Calculated properties

| crystal | space group | system | experiment | method | remark | result |
|---|---|---|---|---|---|---|
| ordered In$_{2.5}$Ga$_{0.5}$F$_4$ | I$\bar{4}$, tetragonal | - | - | HSE06 | - | calculated largest energy gap near the Fermi level 3.111 eV; calculated E$_{LUMO}$ − E$_{HOMO}$ 3.111 eV |
| Cl$_2$Sn | C2/m, monoclinic | neutral Sn-site vacancy (5-fold site), 27-atom cell | undoped Cl2Sn (Pnma): band gap = 3.9 eV (300 K, diffuse reflectance) | r²SCAN+rVV10 | - | calculated largest energy gap near the Fermi level 2.003 eV; calculated E$_{LUMO}$ − E$_{HOMO}$ 2.003 eV |
| ordered MgSe$_{0.5}$Te$_{0.5}$ | R3m, rhombohedral | Cl-for-Se substitution, 1 in 16 | - | HSE06 | - | calculated largest energy gap near the Fermi level 2.426 eV; calculated E$_{LUMO}$ − E$_{HOMO}$ 0.000 eV |
| MgO$_2$ | Pa$\bar{3}$, cubic | Re-for-Mg substitution, 1 in 8 | MgO2 (Pa-3): optical gap = 4.41 eV (nanostructure, UV-Vis absorption) | EV93 | doubtful: the moment doesn't fit the electron count, so bands are partly filled on this k-mesh | calculated largest energy gap near the Fermi level 0.562 eV; calculated E$_{LUMO}$ − E$_{HOMO}$ 0.000 eV |
| Cd$_4$Mg$_2$Se$_5$Te | P3m1, trigonal | Al-for-Mg substitution (next to 3 Se and 1 Te), 1 in 8 | - | HSE06 | - | calculated largest energy gap near the Fermi level 1.149 eV; calculated E$_{LUMO}$ − E$_{HOMO}$ 0.000 eV |
| GeHfO$_8$Sn$_2$ | P$\bar{4}$m2, tetragonal | N-for-O substitution (next to 1 Hf and 2 Sn), 1 in 16 | - | HSE06 | - | calculated largest energy gap near the Fermi level 2.662 eV; calculated E$_{LUMO}$ − E$_{HOMO}$ 2.662 eV; net spin magnetisation per cell 1 Bohr magnetons; maximum atom-resolved spin moment 0.595 Bohr magnetons |
| ordered Cd$_{0.4}$Hg$_{0.2}$Zn$_{0.4}$Te | Cm, monoclinic | Al-for-Cd substitution (site 1 of 2), 1 in 6 | - | r²SCAN+rVV10 | doubtful | calculated largest energy gap near the Fermi level 0.573 eV |
| O$_3$SnSr | Imma, orthorhombic | Ir-for-Sn substitution, 1 in 6 | undoped O3SnSr (Pnma): band gap = 4.0 eV (approximate value) | PBE0 | doubtful | calculated largest energy gap near the Fermi level 2.387 eV; calculated E$_{LUMO}$ − E$_{HOMO}$ 2.387 eV |
| Zn5SSe2Te2 | I-4m2 | Au substituting for Zn (next to 4 Te), 1 in 15 | - | HSE06 | - | calculated largest energy gap near the Fermi level 1.434 eV; calculated E$_{LUMO}$ − E$_{HOMO}$ 0.000 eV |
| ordered In$_{0.75}$Ga$_{0.25}$Te$_{0.5}$Se$_{0.5}$ | R3m, rhombohedral | - | - | HSE06+D3(BJ) | - | calculated largest energy gap near the Fermi level 0.545 eV; calculated E$_{LUMO}$ − E$_{HOMO}$ 0.545 eV |
| 4H-CSi | - | Ag-for-Si substitution (site 1 of 2), 6.25% Ag | undoped CSi (4H, P63mc): band gap = 3.3 eV (indirect) | HSE06 | doubtful: the moment doesn't fit the electron count, so bands are partly filled on this k-mesh | calculated largest energy gap near the Fermi level 0.966 eV; calculated E$_{LUMO}$ − E$_{HOMO}$ 0.000 eV; net spin magnetisation per cell 1.111 Bohr magnetons; maximum atom-resolved spin moment 0.208 Bohr magnetons |
| ordered In$_{0.5}$Al$_{0.5}$As$_{0.375}$Sb$_{0.625}$ | Cm, monoclinic | neutral antisite As on the Al sublattice (next to 1 As and 3 Sb), 32-atom cell | - | HSE06 | - | calculated largest energy gap near the Fermi level 0.418 eV; calculated E$_{LUMO}$ − E$_{HOMO}$ 0.418 eV |
| As$_6$BaSr$_8$ | R$\bar{3}$, rhombohedral | Sb-for-As substitution, 16.7% Sb | - | LDA | - | calculated largest energy gap near the Fermi level 0.512 eV; calculated E$_{LUMO}$ − E$_{HOMO}$ 0.512 eV |
| Sr2CaI6 | - | sheet | - | HSE06 | - | calculated largest energy gap near the Fermi level 5.262 eV; calculated E$_{LUMO}$ − E$_{HOMO}$ 5.262 eV |
| O$_2$Si | P1, triclinic | Nb-for-Si substitution (site 2 of 4), 12.5% Nb | undoped O2Si (amorphous, fused silica): band gap = 8.9 eV | DD-RSH-CAM | doubtful | calculated largest energy gap near the Fermi level 6.820 eV |
| ClH$_2$LiO | Pmma, orthorhombic | Br-for-Cl substitution, 1 in 8 | - | DSH | - | calculated largest energy gap near the Fermi level 8.530 eV; calculated E$_{LUMO}$ − E$_{HOMO}$ 8.530 eV |